Computed values

Formula; Space group; Case; Method; Remark; Result; expt.
monoclinic NaZrAsO5; C2/c; -; r2SCAN meta-GGA; -; "lowest optical phonon at the zone centre (negative if imaginary) 54.29 cm⁻¹; mean electronic relative permittivity 3.349; long-wavelength refractive index (mean over directions) 1.830"; -
CdB2PbO6; R-3; -; HSE06 hybrid DFT; -; electron effective mass 0.52 m_e; -
rhombohedral Ta2ZnC (tantalum zinc carbide); R3m; -; PET-OMat-S (machine-learned potential); -; lowest optical phonon at the zone centre (negative if imaginary) 98.64 cm⁻¹; -
tetragonal Ga7PSb6; I-4m2; -; r2SCAN meta-GGA; without LO-TO splitting; highest zone-center phonon 315 cm-1; -
orthorhombic La2NiGe3 (lanthanum nickel germanide); Pmm2; -; PET-OMat-S (machine-learned potential); -; bulk modulus 77 GPa; -
alpha-Sn; Fd-3m; -; PET-OMat-S (machine-learned potential); -; volume 36.8 Å³/atom; volume 34.19 Å³/atom (diffraction)
orthorhombic TaMoSi (tantalum molybdenum silicide); Cmcm; -; r²SCAN+rVV10; -; density of states within about 0.2 eV of the Fermi level 0.465 states/eV per atom; -
tetragonal TaPd2Al intermetallic; P4/mmm; (001) biaxial strain, ε = +2%; HSE06 hybrid DFT; without LO-TO splitting; highest zone-center phonon 280 cm-1; -
HfSeTe; P3m1; at 3 GPa; r²SCAN+D3(BJ)-ATM+SOC; -; density of states within about 0.2 eV of the Fermi level 0.207 states/eV per atom; -
pseudowollastonite-type SrSiO3; -; (001) biaxial strain, ε = +3.6%; MACE-MPA-0 (machine-learned potential); -; "energy relative to the unstrained cell 12.29 meV/atom; mean in-plane stress, positive in tension 3.335 GPa"; -
monoclinic HfSnPtSe6 (hafnium tin platinum selenide); Cm; -; optB86b-vdW; -; theoretical band gap 0.70 eV; -
tetragonal CaRu2Sb2 (calcium ruthenium antimonide); I4/mmm; -; HSE06 hybrid DFT; -; theoretical band gap 0.00 eV; -
cubic BaPdF6 (barium palladium fluoride); Fm-3m; -; LDA (VWN); -; hole mass (harmonic mean over directions) 6.301 m_e; -
orthorhombic In3AlAs2Sb2; Pmm2; under uniaxial strain of +3% in the [010] direction; r2SCAN meta-GGA; -; "lattice constant a 4.393 Å; lattice constant b 4.550 Å; lattice constant c 12.24 Å; density 5.191 g/cm³; mean distance to the nearest neighbour 2.674 Å; shortest distance from Sb to its first shell of neighbours 2.695 Å"; -
In2Al2NP3; Amm2; -; PBEsol+D3(BJ); -; volume 19.5 Å³/atom; -
tetragonal RuSn2 intermetallic; I4/mcm; (110) biaxial strain, ε = -2%; r2SCAN meta-GGA; without LO-TO splitting; highest zone-center phonon 247 cm-1; -
C15 ZrCo2; -; +1.6% strain along [001], no Poisson relaxation; r2SCAN meta-GGA; -; "density of states within about 0.2 eV of the Fermi level 1.241 states/eV per atom; Drude plasma energy (mean over directions) 3.822 eV; Drude plasma energy (in the basal plane) 3.807 eV; Drude plasma energy (along c) 3.853 eV; resistivity times mean free path, ρλ (mean over directions) 8.473 10⁻¹⁶ Ω m²; resistivity times mean free path, ρλ (in the basal plane) 8.600 10⁻¹⁶ Ω m²"; -
SnPbAuBr7; P1; -; vdW-DF-cx; doubtful: it includes the strain energy of another functional's geometry; formation energy -0.82 eV/atom; -
rhombohedral CsLaSeTe; R3m; -; r2SCAN meta-GGA; -; "lowest optical phonon at the zone centre (negative if imaginary) 50.84 cm⁻¹; mean lattice thermal conductivity at 300 K 1.624 W/(m K); lattice thermal conductivity across the c axis at 300 K 1.851 W/(m K); lattice thermal conductivity along the c axis at 300 K 1.170 W/(m K); mean lattice thermal conductivity at 300 K with a single isotope of each element 1.631 W/(m K)"; -
L21 MnCo2Al; -; (111) biaxial strain, ε = +1.2%; GGA-PBEsol; -; magnetic moment 1.00 μB/atom; unstrained MnCo2Al (Fm-3m): saturation moment per atom 0.99 μB (polycrystal, 5 K, SQUID magnetometry)
InMnGaF6; P312; -3% biaxial strain in the (0001) plane; mTASK; -; magnetic moment 0.56 μB/atom; -
monoclinic BaSr3Zn4O8 (barium strontium zinc oxide); Pm; -; r2SCAN meta-GGA; -; "mean electronic relative permittivity 3.943; long-wavelength refractive index (mean over directions) 1.986"; -
orthorhombic Sc2HfZrTi4Sb4; Amm2; -; PET-OMat-S (machine-learned potential); -; bulk modulus 103 GPa; -
trigonal YSc3In2N6 (yttrium scandium indium nitride); P3m1; -; HSE06 hybrid DFT; -; "lattice constant a 3.266 Å; lattice constant c 15.87 Å; density 6.087 g/cm³; mean distance to the nearest neighbour 2.289 Å; shortest distance from Y to its first shell of neighbours 2.350 Å; longest distance from Y to its first shell of neighbours 2.370 Å"; -